Calculated properties

We ran r2SCAN+U on tetragonal Tl2MoBr4 (No. 123) and found that its calculated electronic band gap is 2.40 eV.

When KBiTc2O6 (R3) is calculated with HSE06+D3, the atomic volume is 12.2 A^3/atom.

Experiment gives As2Se3 (P21/c) a density of 4.85 g/cm³ (monoclinic, single crystal, 293 K). Experiment gives As2Se3 (phase not stated) a cohesive energy of 2.93 eV per atom (heats of formation). We ran r2SCAN+rVV10 on α-As2Se3 and found that its ρ is 4.91 g/cc, its decomposition energy (negative if stable) is -34 meV/atom and its atomization energy per atom is 2.98 eV atom⁻¹.

When Ni2AuF6 (C2/m) is calculated with r2SCAN+U, the E_form is -1.81 eV atom⁻¹.

We ran r2SCAN+U on rhombohedral ZnCrF6 (No. 148) (element: Li) and found that its avg. E_bind of interstitial Li is 5.18 eV atom⁻¹, its average Li insertion potential vs. Li metal is 5.18 V, its relative volume change on filling with lithium is 5.7 %, its number of Li atoms inserted per formula unit is 1 and its energy above the convex hull of competing phases when fully loaded with lithium is 22 meV/atom.

Experiment gives Mg2TiO4 (cubic inverse spinel, Fd-3m) a bulk modulus of 148 GPa (powder, 300 K, high-pressure XRD). When inverse spinel Mg2TiO4 (No. 74) is calculated with r²SCAN, the bulk elastic modulus is 160 GPa.

When Tl2MnF6 (P4/nmm) is calculated with r2SCAN+U, the maximum on-site magnetic moment is 4.12 μB, the μ_0M_s is 0.00 T and the energy of the lowest non-ferromagnetic order relative to the ferromagnetic state is -28.3 meV per magnetic atom.

When CsCl-type CsBr (Pm-3m) is calculated with PBE, the magnetization M is 0.00 μB per atom.

We ran r2SCAN+rVV10 on orthorhombic CoAuSe2Br4 (No. 43) and found that its ρ is 5.92 g/cc, its decomposition energy (negative if stable) is 63 meV/atom and its atomization energy per atom is 2.78 eV atom⁻¹.

We ran r²SCAN on C15 GdFe2 and found that its atomic volume is 16.8 A^3/atom.

When orthorhombic Ba3In2S5Cl2 (No. 38) is calculated with r²SCAN, the atomic volume is 29.0 A^3/atom.

When monoclinic B9O (No. 12) is calculated with HSE06, the calculated electronic band gap is 3.24 eV.

We ran r2SCAN+rVV10 on triclinic Tl2AgBSe4 (No. 2) and found that its E_form is -0.25 eV atom⁻¹.

We ran DD-r2SCANH on monoclinic SiB6O11 (No. 5) and found that its excess of the smallest direct bandgap over the fundamental bandgap at the DD-r2SCANH level is 0.00 eV.

We ran r²SCAN on orthorhombic Pd5Bi4 (No. 25) and found that its magnetization M is 0.00 μB per atom.

We ran r2SCAN+rVV10 on orthorhombic WO2F2 (No. 19) and found that its atomic volume is 14.4 A^3/atom.